Computed values

formula & space group & system & functional & remark & result & measured \\
\hline
PtCu3Al8 & C222 & biaxial ε∥ = +0.75%, (001) plane & GGA-PBEsol & - & distance from platinum to the furthest atom in its first coordination sphere 2.606 Å; εzz (z normal to the (001) plane) -0.750 % & - \\
Hf3TiO8 & P4/mmm & at 20 GPa & optB86b-vdW+U & doubtful & hole effective mass (harmonic mean over directions) 0.688 m_e & - \\
Ge2PBr & - & isolated sheet, -1.2% uniaxial strain along the shortest lattice vector & LDA & - & me* 0.46 m_e & - \\
Cu2PH & P-6m2 & under 6 GPa pressure & AM05 & - & atomic volume 12.9 Å³/atom & - \\
Pd4Au3Ag2In3 & P-3m1 & under 12 GPa pressure & LDA & - & density of electronic states g(E) within roughly 0.4 eV on either side of the Fermi level 0.321 states/eV per atom & - \\
Pb2SbVO6 & Pmm2 & uniaxially strained by +0.5% along [010] & SevenNet-0 (machine-learned potential) & - & strain-induced change in total energy 0.168 meV per atom; axial stress under uniaxial loading (tensile positive) 0.833 GPa & - \\
LaMn2Li3 & P6/mmm & uniaxially strained by -1.2% along [1-100] & GGA-PBEsol & - & mean transverse strain ε_trans 0.334 % & - \\
Ag & - & - & WC & - & density of electronic states g(E) within roughly 0.2 eV on either side of the Fermi level 0.263 states/eV per atom; Fermi velocity averaged over the Fermi surface 14.18 10⁵ m/s; elastic stiffness c11 153.7 GPa; elastic stiffness c12 119.7 GPa; elastic stiffness c44 66.08 GPa & C11 122.2 GPa, C12 93.67 GPa (fcc, single crystal, 300 K), C44 46.1 GPa (A1, single crystal, 298 K, adiabatic) \\
Pd3Au3Sn2 & Pmm2 & at the lattice parameters of Pd3Cu3Sn2 & GGA-PBE & - & density of electronic states g(E) within roughly 0.2 eV on either side of the Fermi level 0.359 states/eV per atom & - \\
Pb3ZrTi2O9 & P4mm & +0.5% uniaxial strain along [001] & LDA & - & hole effective mass (harmonic mean over directions) 0.478 m_e & - \\
H4SnN2F2 & C2/m & - & MACE-MPA-0+D3(BJ) (machine-learned potential) & - & atomic volume 9.6 Å³/atom & volume 9.46 Å³/atom (293 K, diffraction) \\
η-AuSn4 & Ccce & biaxial ε∥ = -0.8%, (010) plane & PET-OMAD-S (machine-learned potential) & - & strain-induced change in total energy 0.743 meV per atom; average in-plane normal stress (+ tensile, − compressive) -0.607 GPa & - \\
SrPt2As2 & P4/nmm & - & GGA-PBE & - & formation energy from the elements -0.74 eV atom⁻¹ & - \\
Co2CS & Pmn21 & biaxial ε∥ = -1.5%, (010) plane & SevenNet-l3i5 (machine-learned potential) & doubtful: it relaxed to a cell whose proportions differ from the given one's by over 8% & strain-induced change in total energy 3.092 meV per atom; average in-plane normal stress (+ tensile, − compressive) -2.994 GPa & - \\
InGaS2 & R3m & - & LDA (VWN) & - & calculated Eg 0.71 eV & - \\
InGaAlP3 & P3m1 & - & SevenNet-l3i5 (machine-learned potential) & - & polycrystalline shear modulus in the Voigt-Reuss-Hill approximation 35.95 GPa; polycrystalline Young's modulus (Hill) 90.80 GPa; elastic stiffness c11 114.8 GPa; elastic stiffness c12 37.61 GPa; elastic stiffness c13 33.40 GPa; elastic stiffness c33 137.6 GPa & - \\